Simulation summary

HfZr2SnC4 in P3m1 by PBEsol => Debye temperature derived from elastic moduli 349.1 K
hexagonal InFeO3, at 9 GPa by r2SCAN (remark: not the ground state) => cell volume per atom 11.4 Å³ per atom; vs measured: InFeO3 (P63/mmc) at ambient pressure: volume = 11.67 Å³/atom (296 K, diffraction)
ordered Ca0.25Sr0.75S in P4/mmm, +3% (100) biaxial strain by CHGNet 0.3.0 (machine-learned potential) => cell volume per atom 27.7 Å³ per atom
barium orthogermanate in Pnma by HSE06 => computed E_g 5.93 eV
cesium nitrate in Pmmn, +2% (100) biaxial strain by HSE06 => computed E_g 5.21 eV
Cd3IrAu2 in P4/mmm, at the lattice parameters of Mg3IrAu2 by HSE06 => electronic density of states near the Fermi level (within about 0.2 eV) 0.215 states/eV per atom
Li2MgPbSe3S in P1 by HSE06 => computed E_g 2.02 eV
Zr2Sn in I4/mmm, at the lattice parameters of Ta2Sn by LDA => electronic density of states near the Fermi level (within about 0.2 eV) 0.807 states/eV per atom, ⟨v_F⟩ 3.519 10⁵ m/s
TiNb3B4 in Cm by PBEsol => E_f -0.87 eV per atom
PdS2F in C222_1 by HSE06 => electronic density of states near the Fermi level (within about 0.2 eV) 0.268 states/eV per atom
ordered InP0.5Sb0.5 in P3m1 by PBEsol+D3 (remark: doubtful: it includes the strain energy of another functional's geometry) => E_f -0.08 eV per atom
Mo2Ru3Ag2Rh in Amm2 by PBEsol => electronic density of states near the Fermi level (within about 0.2 eV) 0.711 states/eV per atom, isotropic shear modulus μ (Hill approximation) 107.4 GPa, modulus of elasticity (Hill average) 281.6 GPa, VRH Poisson's ratio 0.311, polycrystalline longitudinal elastic wave velocity v_l 5.792 km/s, polycrystalline shear wave velocity 3.035 km/s
vacancy-ordered double perovskite Cs2RuBr6 by SevenNet-l3i5 (machine-learned potential) => cell volume per atom 37.0 Å³ per atom
CdI2-type vanadium ditelluride by r2SCAN => electronic density of states near the Fermi level (within about 0.2 eV) 0.734 states/eV per atom, ⟨v_F⟩ 2.430 10⁵ m/s, spin polarization near the Fermi level 73.75 %, maximum site-projected spin moment 1.637 μB
Al3PN2 in P3m1 by HSE06 => electronic density of states near the Fermi level (within about 0.2 eV) 0.042 states/eV per atom
Na3LuBr6 in R3, on the lattice of Na3LuCl6 by PET-MAD-S 1.6+D3(BJ) (machine-learned potential) (remark: without LO-TO splitting) => highest-frequency Γ mode without LO–TO splitting 245 cm^-1
Rh4Ni in I4/m by MACE-MPA-0 (machine-learned potential) => cell volume per atom 13.6 Å³ per atom
PdPt5Ag2 in Immm, uniaxial [001] strain of +1.6% by HISS => computed E_g 0.00 eV
Ba2Ag5LaSe5S in Cm, -1% (010) biaxial strain by r2SCAN50 => computed E_g 4.44 eV
Sn3HfO8 in C2/m, at the lattice parameters of Sn3GeO8 by r2SCAN => average nearest-neighbor distance 2.009 Å, avg. NN distance at the Hf site (6 neighbors) 2.041 Å
β-tungsten diphosphide, strained +4.5% in shear between [010] and [100] by r2SCAN => electronic density of states near the Fermi level (within about 0.2 eV) 0.166 states/eV per atom, intraband plasma frequency ω_p (isotropic average) 2.329 eV, direction-averaged resistivity scaling figure of merit (ρ_0λ) 42.34 10⁻¹⁶ Ω m², E_strained − E_unstrained 12.76 meV per atom, τ_shear 6.122 GPa
CaGa2As2 in R-3m by PET-OMAD-S (machine-learned potential) => elastic tensor component C44 36.20 GPa, VRH Poisson's ratio 0.232, polycrystalline longitudinal elastic wave velocity v_l 4.720 km/s, polycrystalline shear wave velocity 2.787 km/s, Debye temperature derived from elastic moduli 325.2 K
ZrGaAl2 in I4/mmm by optB88-vdW => cell volume per atom 17.9 Å³ per atom
Ag2CdSiSe4 in I-42m, -0.5% uniaxial strain along [001] by r2SCAN => E_strained − E_unstrained 0.060 meV per atom, axial stress under uniaxial loading (tensile positive) -0.155 GPa